Cs$_5$Te$_3$ (I4/m, no. 87) | HSEsol | ΔH$_f$ -1.12 eV per atom
bismuth copper oxytelluride (P4/nmm, no. 129) | DFT (r2SCAN) | modulus of elasticity in shear 22 GPa | tensile modulus 60 GPa
Zr3SnO8 (P-43m) | DFT (PBEsol) | ΔH$_f$ -3.04 eV per atom
triclinic zinc molybdate | hybrid DFT (HSE06) (remark: without LO-TO splitting) | ω$_{max}$(Γ) 1030 cm⁻¹ [expt.: ZnMoO4 (P2/c): highest zone-centre phonon 878 cm⁻¹ (powder, FT-Raman)]
ordered Cd$_{0.8}$Zn$_{0.2}$Se (I$\bar{4}$, no. 82), temperature: 300 | r2SCAN+rVV10 | lattice contribution to the c-axis thermal conductivity at room temperature from Boltzmann transport theory at the r2SCAN level 4.07 W/(m·K)
lithium zinc germanate (Pc, no. 7) | r2SCANh | calculated lowest direct bandgap 4.83 eV | calculated electronic band gap E$_g$ with SOC included 4.83 eV | ρ 4.19 g/cc | formation energy ΔE$_{cp}$ relative to the most competing phases -37 meV/atom
ScTi$_4$N$_4$ (I4/m, no. 87), (001) surface | DFT (r2SCAN) | γ$_{surf}$ 1.58 J/m^2
Dy$_6$Ni$_2$Sn (Immm, no. 71) | DFT (r2SCAN) | spectral width of the hyperbolic region 0.00 eV | chroma 3 | L* 77 | a* value 3 | b* 2 | lowest of the three principal plasma energies 1.55 eV
BiInTe (P3m1, no. 156) | r2SCAN+rVV10 | volume per atom 36.2 A^3/atom
Fe$_3$Rh$_5$ (Cmmm, no. 65) | DFT (r2SCAN) | bulk elastic modulus 221 GPa
ScTi$_3$N$_4$ (R$\bar{3}$m, no. 166) | DFT (r2SCAN) | ΔH$_f$ -2.01 eV per atom
Pa$_3$Au$_4$Zn$_2$ (C2/m, no. 12), (40$\bar{1}$) surface | r2SCAN+rVV10 | γ$_{surf}$ 1.69 J/m^2
Sc2BiP (P63/mmc) | hybrid DFT (HSE06) | calculated band gap 0.00 eV
Zn$_2$AsI (I$\bar{4}$2d, no. 122) | strained cells' levels (r2SCAN, without spin-orbit coupling) | hole deformation potential Ξ$_h$ 2.2 eV
MgCd2S3 (Cmc21), temperature: 300, mass of: S, mass: 79.0 | Boltzmann equation in r2SCAN+rVV10, with S's mass set to 79 | coherence fraction κ$_C$/(κ$_P$ + κ$_C$) at room temperature from r2SCAN BTE calculations with one element's mass modified 1.91 % | four-phonon scattering fraction for heat-carrying modes at room temperature from the Boltzmann transport equation with r2SCAN and an altered atomic mass for one element 18.6 % | κ-weighted median phonon MFP at room temperature with mass substitution on one element (Boltzmann transport, r2SCAN meta-GGA) 95.3 nm | BTE-calculated LTC along the a axis at room temperature using r2SCAN with one element assigned a different mass 4.64 W/(m·K) | b-axis lattice thermal conductivity at room temperature (BTE, r2SCAN) with the atomic mass of one element changed 5.08 W/(m·K) | r²SCAN Boltzmann transport lattice thermal conductivity κ$_{lat}$ along c at room temperature with an artificial mass for one element 5.59 W/(m·K)
beta-ZnP2 (P21/c), (100) surface | r2SCAN+rVV10 | γ$_{surf}$ 0.74 J/m^2
K$_2$Sb$_3$S$_6$ (C2/m, no. 12), wavelength: 633, thickness: 10 | r2SCAN+rVV10, for the best-conducting or the mean polarisation | lowest plasmon excitation energy (polarization-averaged or polarized along the best-conducting direction) 0.76 eV
Cu3GeS4 (I-42m) | DFT (r2SCAN) | ρ 4.52 g/cc | formation energy ΔE$_{cp}$ relative to the most competing phases -18 meV/atom | cohesive energy per atom 3.84 eV per atom | electronic density of states at the Fermi level N(E$_F$) 0.59 per eV per atom
Cu$_2$CdSiTeSe$_3$ (Cm, no. 8) | hybrid DFT (HSE06) | calculated lowest direct bandgap 1.40 eV | calculated electronic band gap E$_g$ with SOC included 1.29 eV | ρ 5.46 g/cc | formation energy ΔE$_{cp}$ relative to the most competing phases 13 meV/atom
PZT 50/50 (P4mm, no. 99) | DFT (r2SCAN) | volume per atom 13.8 A^3/atom
GeSbTe$_3$ (R3m, no. 160) | r2SCAN+rVV10 | magnetization M 0.00 μB per atom
TiNb$_3$O$_6$ (R$\bar{3}$, no. 148) | r2SCAN+U | four-phonon scattering fraction for heat-carrying modes at room temperature from the Boltzmann transport equation with r2SCAN+U 2.7 %
Pb4SnS5 (I4/mmm), (110) surface | DFT (r2SCAN) | γ$_{surf}$ 0.21 J/m^2
Y8TiN6 (R-3), gap: HSE06, wavelength: 365, period: 100, width: 30, height: 150 | Meep, on PBEsol | wire-grid polarizer extinction ratio at 365 nm 11.9 dB | wire-grid polarizer transmittance at 365 nm 71 %